Computed values

With DFT (PBEsol), we obtain for BaSr2AlO (P4/mmm) (remark: without LO-TO splitting) a highest phonon wavenumber at q = 0 (without LO–TO splitting) of 217 cm-1.

With DFT (PBEsol), we obtain for vacancy-ordered double perovskite rubidium hexachlorostannate (Fm-3m) (uniaxial [001] strain of -1%) (remark: without LO-TO splitting) a highest phonon wavenumber at q = 0 (without LO–TO splitting) of 303 cm-1. As measured, unstrained Rb2SnCl6 (Fm-3m) has a highest zone-centre phonon of 318.2 cm⁻¹ (single crystal, 295 K, Raman).